Calculated properties

Zn2Sn2As3Sb (C2)
functional: SG4
minimum optical phonon frequency ω_min at the Γ point (imaginary modes negative): 48.63 cm-1

In2S2Se (R-3m)
functional: LDA
computed bandgap: 0.00 eV

3R-molybdenum disulphide (R3m), uniaxial [11̄00] strain of -2%
functional: HSE06+D3
remark: without LO-TO splitting
maximum zone-center phonon frequency (no LO-TO splitting): 498 cm-1
experiment: unstrained MoS2 (P63/mmc): highest zone-centre phonon = 470 cm⁻¹ (300 K, infrared reflectivity)

BaYAuTe3 (P21/m), on the lattice of BaScAuTe3
functional: PBEsol
average nearest-neighbor distance: 2.941 Å
average Y-site bond length (6 nearest neighbors): 3.002 Å

K₂TeI₆ (potassium hexaiodotellurate) (Fm3̄m)
functional: r2SCAN50
computed bandgap: 3.64 eV
experiment: K2TeI6 (P21/c): optical gap = 1.38 eV (optical)

ordered Ga₀.₅Al₀.₅Sb (P3m1)
functional: PBE0@PBE
computed lowest direct bandgap: 1.408 eV

Ba₂CdO₃ (P3̄m1)
functional: WC
hole effective mass mh* harmonically averaged over directions: 0.936 m_e

In₃GaP₂Sb₂ (Cm), at a pressure of 2 GPa
functional: SG4
minimum optical phonon frequency ω_min at the Γ point (imaginary modes negative): 23.21 cm-1

3R-molybdenum diselenide, uniaxial [11̄00] strain of +1.5%
functional: LDA
ΔE vs. the undeformed cell: 2.339 meV per atom
axial stress under uniaxial loading (tensile positive): 2.526 GPa

Mg₂SnPbS₂Se₂ (Cm), uniaxial [001] strain of -1%
functional: r2SCAN
ΔE vs. the undeformed cell: 0.438 meV per atom
axial stress under uniaxial loading (tensile positive): -0.594 GPa

Be₃HgS₃Se (R3m)
functional: r2SCAN
formation energy: -0.81 eV per atom

In2GaB6 (R-3m)
functional: WC
N(E) within ~0.2 eV of EF: 0.268 states/eV per atom

ordered SiSe₁.₅S₀.₅ (C2)
functional: LAK
remark: doubtful: it includes the strain energy of another functional's geometry
formation energy: -0.53 eV per atom

In₅SnSb₃Te (P1), uniaxial [010] strain of -2.4%
functional: PET-OMat-S (machine-learned potential)
cell volume per atom: 36.8 Å3/atom

Mn₂As (dimanganese arsenide) (P4/nmm), uniaxial [100] strain of +2%
functional: PBEsol
minimum optical phonon frequency ω_min at the Γ point (imaginary modes negative): 59.59 cm-1

ordered InP₀.₇₅As₀.₂₅ (R3̄m)
functional: PBEsol
N(E) within ~0.2 eV of EF: 0.497 states/eV per atom
VRH shear modulus G: 36.07 GPa
Young's modulus (Voigt–Reuss–Hill average): 94.20 GPa
elastic stiffness coefficient c11: 126.6 GPa
elastic stiffness coefficient c12: 53.35 GPa
elastic stiffness coefficient c13: 63.51 GPa

GaSn (C2/m)
functional: TM
cell volume per atom: 22.1 Å3/atom

DySc₄ (I4/mmm)
functional: HSE06
magnetic moment per atom: 1.94 μ_B/atom

AuIn₃As₂Te₂ (P4̄m2)
functional: OFR2
cell volume per atom: 30.3 Å3/atom

SrO₃ (Aea2), at a pressure of 10 GPa
functional: r2SCAN
cell volume per atom: 12.6 Å3/atom

ordered Ba₀.₅Sr₀.₅F (R3̄m)
functional: r2SCAN
formation energy: -3.12 eV per atom

ordered MoAs₀.₄P₀.₆ (P6̄m2)
functional: HSE06
cell volume per atom: 14.7 Å3/atom

AlB₄As₅ (R3m)
functional: HISS
computed lowest direct bandgap: 2.094 eV

PdPt₃ (I4/mmm)
functional: r2SCAN+SOC
cell volume per atom: 15.2 Å3/atom

Zr₂Co₂Ag (Immm)
functional: PBEsol
magnetic moment per atom: 0.04 μ_B/atom

Mg₂ScSn (P4/mmm), +1.2% (001) biaxial strain
functional: r2SCAN
cell volume per atom: 22.1 Å3/atom

BiAlF₆ (R3̄)
functional: vdW-DF3-opt2
remark: doubtful: it relaxed to a cell whose proportions differ from the given one's by over 8%
VRH shear modulus G: 24.33 GPa
Young's modulus (Voigt–Reuss–Hill average): 56.41 GPa
elastic stiffness coefficient c11: 54.68 GPa
elastic stiffness coefficient c12: -4.55 GPa
elastic stiffness coefficient c13: 23.71 GPa

Sr6S5Se (C2/m), +2.25% biaxial strain in the (001) plane, other dimensions held
functional: PBEsol
remark: without LO-TO splitting
maximum zone-center phonon frequency (no LO-TO splitting): 223 cm-1

tetradymite-type Sb₂SeTe₂ (R3̄m), +6.75% shear deformation between [11̄00] and [0001]
functional: optB88-vdW
remark: without LO-TO splitting
maximum zone-center phonon frequency (no LO-TO splitting): 174 cm-1
experiment: unstrained Sb2SeTe2 (rhombohedral tetradymite-type, R-3m): highest zone-centre phonon = 168 cm⁻¹ (300 K, polarised micro-Raman)

Ir₄Pd₂In₅Ga (I4/mmm)
functional: r2SCAN
N(E) within ~0.4 eV of EF: 0.246 states/eV per atom
highest zone-center phonon frequency of the computed cell: 212.4 cm-1
enthalpy of mixing ΔH_mix from the P4/mmm end members Ir₂PdGa₃ and Ir₂PdIn₃: 7.917 meV per atom

Cu₂Au₃Sn (C2/m)
functional: PET-OMAD-S (machine-learned potential)
cell volume per atom: 16.2 Å3/atom

vacancy-ordered double perovskite cesium hafnium bromide
functional: N12
cell volume per atom: 37.9 Å3/atom